Computed values

formula, symmetry, case, theory, remark, result, observed
zinc-blende AlSb (110), -, t_film = 11.0 Å, HSE06@PBE, -, electron affinity 4.00 eV, "electron affinity = 3.65 eV (single crystal, (110) face, photoelectric threshold minus gap)"
chalcopyrite SnMgAs2 (110), -, t_film = 4.3 Å, DFT-PBE, -, VBM depth below vacuum 5.41 eV, -
vacancy-ordered double perovskite PtCs2Br6, -, -, DFT-r2SCAN, -, calculated smallest direct gap 1.603 eV, optical gap = 1.88 eV (powder)
SnTiO4 (100), Cmmm, t_film = 10.0 Å, DFT-PBE, -, surface energy 1.03 J m⁻², -
ZrGeO4, Cmmm, "(010) surface, 13.4 Å film", DFT-PBEsol, -, average nearest-neighbour interatomic distance 1.932 Å; slab thickness d between the centres of the outermost atoms 12.75 Å; shortest interatomic distance 1.851 Å, -
ordered PbS0.8Se0.2, Immm, "P at the S position (site 2 of 2), doped with 12.5% phosphorus", DFT (LDA), -, calculated energy of the lowest unoccupied state relative to the highest occupied state 0.000 eV, -
Mg3ZnO4, P4/mmm, "Ga substituting for Zn, 1 in 4", DFT-PBE, -, a-axis lattice constant 3.035 Å; cell length c 8.599 Å; mean distance between the dopant and its 6 nearest neighbours 2.102 Å; volume change per atom 1.570 %, -
VW3S8, Pmm2, -, DFT-PBE, -, calculated band-gap energy 0.00 eV, -
SiGe2C2, Cm, -, DFT-r2SCAN, doubtful: it includes the strain energy of another functional's geometry, formation enthalpy 0.77 eV/atom, -
vacancy-ordered double perovskite SnCs2I6, -, "Ti at the Sn position, 1 of 4 replaced", DFT-PBE, -, ΔE_sub -1.97 eV, -
α-RbC2N3 (100), -, t_film = 8.6 Å, PW91, -, VBM depth below vacuum 6.29 eV, -
ordered W0.5Mo0.5, Cmmm, -, DFT-PBE, -, DOS within ~0.2 eV of EF 0.558 states/eV per atom, -